rutile tin(IV) oxide in P42/mnm, no. 136 by GW (G0W0@PBE) → calculated smallest direct gap 2.439 eV [measured: band gap 3.6 eV (n-type)]
Hg3Be2Se4Te in R3m, no. 160 by HISS → calculated smallest direct gap 0.175 eV
Ba2CaO3 in P-3m1, no. 164 by GGA-PBEsol → calculated smallest direct gap 2.305 eV
Y2OS2 in P4/nmm, no. 129 by HSE06+D3(BJ) → calculated smallest direct gap 0.526 eV, elastic stiffness coefficient c11 180.0 GPa, elastic stiffness coefficient c12 53.52 GPa, elastic stiffness coefficient c13 47.54 GPa, elastic stiffness coefficient c33 137.4 GPa, elastic stiffness coefficient c44 -18.65 GPa
C19Cr2Fe3O19Sb2 in P-1, -3% uniaxial strain along [010] by rev-vdW-DF2 → calculated smallest direct gap 1.634 eV
ruthenium tetraoxide in C2/c, no. 15, at 6 GPa by HSE06+D3 → calculated smallest direct gap 3.620 eV
C4Cl3CoO4Sn in R3, no. 146 by LDA+U → calculated smallest direct gap 3.055 eV
zincblende SiGe in F-43m, no. 216, -3.6% uniaxial strain along [001], other dimensions held by HSE → calculated smallest direct gap 2.715 eV, energy relative to the unstrained structure 13.28 meV atom⁻¹, uniaxial normal stress (compression negative) -5.588 GPa
Sr2HgAsSb in Cmc21, +1% biaxial strain in the (001) plane by evGW0@r2SCAN → calculated smallest direct gap 0.318 eV
Zn3SeTe2 in C222, no. 21 by LC-ωPBE → calculated smallest direct gap 5.966 eV
UBi2O6 in P-3m1, no. 164 by DD-RSH-CAM → calculated smallest direct gap 3.575 eV
K3NaAu2As2 in Pm, no. 6, at 4 GPa by HSE → calculated smallest direct gap 1.516 eV
Ga2AlP2As in Pmm2 by r2SCAN50 → calculated smallest direct gap 4.218 eV
CsLaCdSe3 in Cmcm, no. 63 by r²SCAN → calculated smallest direct gap 2.581 eV
AuCuBi2O2S2 in P-4m2, no. 115 by N12-SX → calculated smallest direct gap 1.424 eV, median photon energy of the optical transitions 5.011 eV
BeMg7S6Se2 in P3m1, no. 156 by GGA-PBEsol → calculated smallest direct gap 2.566 eV
HfPt2S2Se4 in P3m1 by HSE12s → calculated smallest direct gap 1.556 eV
elemental phosphorus in R-3m, no. 166, +1.2% uniaxial strain along [0001] by PBE0 → calculated smallest direct gap 4.818 eV [measured: unstrained P (black phosphorus, orthorhombic, Cmce): band gap 0.34 eV (direct, approximate)]
PbIn2SnO6 in R-3 by GLLB-SC → calculated smallest direct gap 3.585 eV
W3MoO12 in I4mm, no. 107, at 6 GPa by evGW@r2SCAN → calculated smallest direct gap 1.487 eV
SnZnSe2 in I-42d, no. 122 by DFT-LDA → calculated smallest direct gap 0.856 eV
BaScGeF in P4/nmm, no. 129 by HSE → calculated smallest direct gap 1.426 eV
Ga6InN2As5 in Cm, no. 8 by r²SCAN (remark: doubtful: the gap is so narrow that the bands may be crossed or inverted) → calculated smallest direct gap 0.022 eV
MoO3-II in P21/m, -1% biaxial strain in the (001) plane by rev-vdW-DF2 → calculated smallest direct gap 2.472 eV [measured: MoO3 (orthorhombic alpha-MoO3, Pnma): smallest direct gap 3.2 eV (nanostructure, diffuse reflectance spectroscopy)]
PdGeS2Se in C2/m, no. 12 by rev-vdW-DF2 → calculated smallest direct gap 1.082 eV
LiCoC4O4 in P-43m, at 2 GPa by r²SCAN → calculated smallest direct gap 4.445 eV
KCs3I4 in Cmmm, no. 65, on the lattice of KTl3I4 by HSE → calculated smallest direct gap 5.086 eV
BaAs2H8 in C2/m, no. 12 by MN15 → calculated smallest direct gap 3.655 eV
Li3SeH in Pm-3m, +0.5% biaxial strain in the (111) plane by DD-RSH-CAM → calculated smallest direct gap 5.553 eV
Sr3Cu2Zn2As4 in P-3m1, -1.2% biaxial strain in the (0001) plane by HSE → calculated smallest direct gap 0.693 eV
C8H6Se2 in P21/c, no. 14 by r2SCAN+D3(BJ) → calculated smallest direct gap 2.583 eV
C11H17NO3 in P1, no. 1, -1.5% uniaxial strain along [001] by DD-r2SCANH → calculated smallest direct gap 7.739 eV